Computed values

formula, symmetry, system, theory, remark, result, measured
Be4ReGa, F-43m, "Cd substituting for Ga, 1 in 4", PBEsol, doubtful, atomic volume change ΔΩ/Ω_0 2.322 %, -
Al3Ir(11-20) surface, R-3m, film 7.2 angstroms in thickness, r2SCAN, -, γ_surf 1.63 J m⁻², -
K2PtCl6-type Cl6Rb2W, -, -, PBEsol, -, volume 26.5 Å³/atom, "volume = 27.42 Å³/atom (293 K, diffraction)"
Se3TeW2, Pmn21, "2D form, 2 layers thick", HSE06@PBE, doubtful, ionization potential (IP) 4.54 eV, -
lithium bismuthate, R-3c, -, LDA (VWN), -, calculated bandgap 0.71 eV, LiBiO3 (Pccn): optical gap = 1.7 eV (diffuse reflectance)
CdHgZnSe3, P3m1, "(11-20) surface, 6.4 Å film", HSE06, -, CBM depth below vacuum 4.08 eV, -
Al2GaP2As, P3m1, -, PBE, -, calculated bandgap 1.24 eV, -
hcp Ag, P63/mmc, "(0001) surface, 9.7 Å film", PBE, -, nearest-neighbor distance averaged over all atoms 2.917 Å; vertical distance between the film's topmost and bottommost nuclei 7.128 Å; minimum interatomic distance 2.910 Å, -
S5Se3Sn4, Cm, -, r2SCAN, doubtful: it includes the strain energy of another functional's geometry, formation enthalpy -0.45 eV per atom, -
GeSi4Sn, P-1, -, r2SCAN, -, harmonic mean of the directional hole effective masses 0.172 m0, -
AlAs2GaIn2P2, Fmm2, -, PBEsol, -, volume 24.0 Å³/atom, -
As3Ga5InSb3, Cm, -, SevenNet-l3i5 (machine-learned potential), -, bulk modulus K 43 GPa, -
B4OsRu, Pmm2, -, PBEsol, without LO-TO splitting, maximum zone-center phonon frequency (no LO-TO splitting) 846 cm⁻¹, -
cesium platinum iodide(111) surface, Fm-3m, film 6.5 angstroms in thickness, PBEsol, -, γ_surf 0.07 J m⁻², -
Sc3Al2N5, Immm, -, MACE-MPA-0 (machine-learned potential), -, VRH shear modulus G 143.3 GPa; E_Hill 352.8 GPa, -
MgTe2Zn, R3m, "neutral Te antisite on the Zn site (TeZn) (site 2 of 2), 32-site supercell, all Δμ = 0 relative to the elemental phases", optB88-vdW, doubtful: it includes the strain energy of another functional's geometry, E_form 2.58 eV, -